{"formula": "rhombohedral NaTlS", "sg": "R-3m", "xc": "r²SCAN", "density [g/cm³]": 5.28, "energy above competing phases [meV/atom]": 14, "cohesive energy [eV/atom]": 2.88}
{"formula": "trigonal K3AlAs2O6", "sg": "P-3m1", "xc": "r²SCAN", "volume [Å³/atom]": 15}
{"formula": "monoclinic Li3Zn2SbO6", "sg": "C2/m", "case": "carriers: electrons", "xc": "full matrix elements in PBEsol, on HSE06's bands", "electron mobility from full matrix elements [cm²/(V s)]": 100}
{"formula": "orthorhombic TlCaI3", "sg": "Cmcm", "xc": "r2SCAN+rVV10", "energy of formation [eV/atom]": -1.4}
{"formula": "Li2CdSnS4", "sg": "Pmn21", "xc": "r2SCAN+rVV10", "volume [Å³/atom]": 22, "expt.": "volume 22.48 Å³/atom (296 K, diffraction)"}
{"formula": "KAuC3", "sg": "P-3m1", "xc": "r2SCAN+rVV10", "density [g/cm³]": 5.44, "energy above competing phases [meV/atom]": 55, "cohesive energy [eV/atom]": 5.65, "states at Fermi level [per eV per atom]": 0.25}
{"formula": "L12 Pt3In", "sg": "Pm-3m", "xc": "r²SCAN", "phonon-limited resistivity at 300 K along the best direction in r2SCAN [μΩ cm]": 20.99}
{"formula": "triclinic HgZnPO4", "sg": "P-1", "xc": "r²SCAN", "energy of formation [eV/atom]": -1.8}
{"formula": "tetragonal Ba2SrHg2", "sg": "I4/mmm", "xc": "r2SCAN+rVV10", "volume [Å³/atom]": 39}
{"formula": "double perovskite Ba2ScNbO6", "sg": "Fm-3m", "xc": "r²SCAN", "net moment [μB/atom]": 0.0}
{"formula": "RaAgAu", "sg": "I41md", "xc": "r²SCAN", "volume [Å³/atom]": 31}
{"formula": "orthorhombic Sr2TaN3", "sg": "Cmc21", "xc": "DD-r2SCANH with spin-orbit coupling", "calculated band gap [eV]": 2.5}